DFT results

Crystal	Symmetry	expt.	Functional	Result
Mn2Au5	C2/m	-	r²SCAN	shear modulus 38.8 GPa; Young's modulus 106 GPa; Poisson ratio 0.37; density 15.4 g/cm³; hydrostatic bulk modulus 137 GPa; universal anisotropy index 1.2
Mn2GaC MAX phase	#194	Mn2GaC (P63/mmc): ordered moment = 1.51 μB (film, 150 nm, for Mn, 300 K, neutron diffraction)	r²SCAN	largest spin moment within a sphere 2.38 μB; mean spin splitting in the top 1 eV of filled states 0.035 eV; mean spin splitting in the bottom 1 eV of empty states 0.024 eV; largest spin polarisation of a current 0.0 %; best other order less best altermagnet 12 meV per magnetic atom
MgZr2Au6	C2/m	-	r²SCAN	electrons per atom (filled shells, Zr 4d) 3.2; band centre from the Fermi level (filled shells, Zr 4d) -2.80 eV; electrons per atom (filled shells, Au 5d) 9.6; band centre from the Fermi level (filled shells, Au 5d) -5.00 eV
PrFe2Ge2	#139	-	r²SCAN	resistivity times mean free path along worst axis 19.1 ×10⁻¹⁶ Ω m²; spin polarisation of current 60 %